Within PET-OMat-S (machine-learned potential), cubic MgTe (Fm-3m, no. 225) (under 1 GPa) is found to have an average volume per atom of 26 A^3/atom. In the lab, MgTe (P63mc) at ambient pressure shows a volume of 32.42 Å³/atom (diffraction).

Ba3Ca (Fm-3m) (on the lattice of Ba3Sr) was studied in rMS-RPBEl, where its D(E) averaged from about 0.2 eV below to about 0.2 eV above EF equals 1.717 states/eV per atom.

Within PET-OMat-S (machine-learned potential), orthorhombic ordered InAs0.4Sb0.6 (Imm2, no. 44) is found to have a polycrystalline shear modulus in the Voigt-Reuss-Hill approximation of 20.87 GPa, a VRH-averaged elastic modulus E of 53.28 GPa, a Voigt-Reuss-Hill Poisson ratio ν_VRH of 0.277, a Vickers hardness (empirical model) of 3.151 GPa, a vL (polycrystal) of 3.547 km/s and a transverse acoustic velocity vT in polycrystalline form of 1.970 km/s.

Within DFT (r2SCAN), rhombohedral ordered In0.25Ga0.75P0.5As0.5 (R3m, no. 160) is found to have a minimum optical phonon frequency ω_min at the Γ point (imaginary modes negative) of 44.80 1/cm, a Tr(κL)/3 at 300 K of 20.48 W/(m K), a phonon thermal conductivity perpendicular to the c-axis at 300 K of 23.27 W/(m K) and a mean phonon thermal conductivity κph at 300 K, excluding phonon-isotope scattering of 20.83 W/(m K).

Within hybrid DFT (HSE06), rhombohedral ordered Cd0.2Zn0.8Se0.6Te0.4 (R3m, no. 160) (remark: doubtful: it includes the strain energy of another functional's geometry) is found to have an enthalpy of formation of -0.7 eV atom⁻¹.

monoclinic Rb2HSeI (P2_1/m, no. 11) was studied in DFT (r2SCAN), where its conduction-band effective mass equals 0.36 m0.

Within DFT (r2SCAN), trigonal Fe7Al2 (P-3m1, no. 164) (+3.6% (0001) biaxial strain) is found to have an average volume per atom of 13 A^3/atom.

PbZn3S2Se2 (Pm) was studied in HISS, where its conduction-band effective mass equals 0.50 m0.

Within DFT-PBEsol, α′-Ag3In (Pm-3m, no. 221) (under uniaxial strain of +1% in the [111] direction, other dimensions fixed) is found to have a D(E) averaged from about 0.2 eV below to about 0.2 eV above EF of 0.298 states/eV per atom and an average band velocity magnitude at EF of 12.13 10⁵ m/s.

Within hybrid DFT (HSE06), rhombohedral InSbO3 (R3m, no. 160) (under 3 GPa) is found to have a computed band gap of 4.6 eV.

Within DFT-PBEsol, orthorhombic BiInSb2Te6 (Imm2, no. 44) (remark: without LO-TO splitting) is found to have an ω_max(Γ) of 138 1/cm.

rhombohedral Pb2Sn2MgTe5 (R3m, no. 160) was studied in DFT-PBEsol, where its enthalpy of formation equals -0.4 eV atom⁻¹.